Calculated properties

ordered Ta₀.₅Nb₀.₅N (P6̄m2, hexagonal), +3.6% equibiaxial strain in (101̄0); PBEsol; c lattice constant: 5.730 Å; crystallographic density Dx: 11.46 g/cm³; average nearest-neighbor distance ⟨dNN⟩: 2.203 Å; shortest bond length from Ta to its first coordination sphere: 2.202 Å; distance from Ta to its farthest first-shell neighbor: 2.248 Å; out-of-plane strain normal to (101̄0): -2.180 %
L12 Ir₃V, lattice parameters set to VPt₃ values; PBEsol; DOS within ~0.2 eV of EF: 0.601 states/eV per atom; ⟨vF⟩: 4.420 10⁵ m/s; ħω_p (directional average): 5.255 eV; ρ0λ averaged over transport directions: 10.90 10⁻¹⁶ Ω m²
ordered Sn₀.₁₂₅Si₀.₈₇₅ (R3, rhombohedral); RPBE; wavenumber of the lowest-lying optical phonon at the Brillouin zone centre (negative if imaginary): 96.70 cm-1
ordered Ge₀.₇₅Si₀.₂₅O₂ (Cmmm, orthorhombic); PBEsol; atomic volume: 9.0 Å3/atom
Ni₉Pt₂Co (P4/mmm, tetragonal); PBEsol (remark: doubtful: it includes the strain energy of another functional's geometry); formation energy from the elements: -0.01 eV atom⁻¹
ordered Si₀.₃₇₅Ge₀.₆₂₅ (P4̄3m, cubic), +1% equibiaxial strain in (001); Tersoff (force field); wavenumber of the lowest-lying optical phonon at the Brillouin zone centre (negative if imaginary): 167.6 cm-1
NiPtGeSi (Pm, monoclinic), -1% equibiaxial strain in (010); PBE; DOS within ~0.2 eV of EF: 0.354 states/eV per atom; strain energy: 1.625 meV atom⁻¹; average in-plane stress (tensile positive): -1.791 GPa
MgCl₂ (P4₂/mnm, tetragonal); PBE; lattice constant a: 6.014 Å; c lattice constant: 3.731 Å; crystallographic density Dx: 2.343 g/cm³; average nearest-neighbor distance ⟨dNN⟩: 2.499 Å; shortest bond length from Cl to its first coordination sphere: 2.499 Å; distance from Cl to its farthest first-shell neighbor: 2.589 Å [observed: MgCl2 (R-3m): density 2.3 g/cm³ (298 K)]
SnZn₄SiO₈ (F4̄3m, cubic); r2SCAN; atomic volume: 10.6 Å3/atom
SnTiBa₂O₆ (P4/mmm, tetragonal), +1.5% equibiaxial strain in (001); PBE; out-of-plane strain normal to (001): -1.000 %
fluorite-type CoSi₂; optB86b-vdW; wavenumber of the lowest-lying optical phonon at the Brillouin zone centre (negative if imaginary): 329.1 cm-1
W₂RbO₆ (Fd3̄m, cubic), -1.6% equibiaxial strain in (001); LDA (remark: doubtful); strain energy: 6.666 meV atom⁻¹
Na₂HI (P4/mmm, tetragonal), at a pressure of 1 GPa; PBEsol; lattice constant a: 3.654 Å; c lattice constant: 7.065 Å; crystallographic density Dx: 3.061 g/cm³; average nearest-neighbor distance ⟨dNN⟩: 3.078 Å
PbGe (F-43m); rSCAN; atomic volume: 32.2 Å3/atom
AlSrLi₃Te₄ (P4̄3m, cubic); PBE; directionally averaged hole effective mass (harmonic mean): 0.826 m_0
Zr₂MoTaSi₄ (Pmmm, orthorhombic), at a pressure of 2.5 GPa; RPBE; theoretical energy gap: 0.00 eV
InS (Pnnm, orthorhombic); MACE-MPA-0 (machine-learned potential) (remark: doubtful: it relaxed to a cell whose proportions differ from the given one's by over 8%); atomic volume: 24.9 Å3/atom [observed: volume 23.29 Å³/atom (diffraction)]
ZnSiN₂ (R3m, rhombohedral), at a pressure of 5 GPa; PBE0@PBE; theoretical minimum direct band gap: 3.106 eV
Nb₈C₅ (R3̄m, rhombohedral); AM05; theoretical energy gap: 0.00 eV
CsNaCl2 (R-3m), -1.5% biaxial strain in the (0001) plane; LDA; atomic volume: 28.1 Å3/atom
MgSn3O4 (Pmm2); r2SCAN (remark: doubtful: it includes the strain energy of another functional's geometry); formation energy from the elements: -1.63 eV atom⁻¹
Ag2Se (Cmce); PBE (remark: doubtful: it relaxed to a cell whose proportions differ from the given one's by over 8%); bulk elastic modulus: 57 GPa
Ti₂PbBa₃O₉ (P4mm, tetragonal), at a pressure of 15 GPa; WC; directionally averaged hole effective mass (harmonic mean): 0.574 m_0
Ga₃InCu₄O₈ (P3̄m1, trigonal), +1% equibiaxial strain in (101̄0); PBEsol; CBM effective mass: 0.51 m_0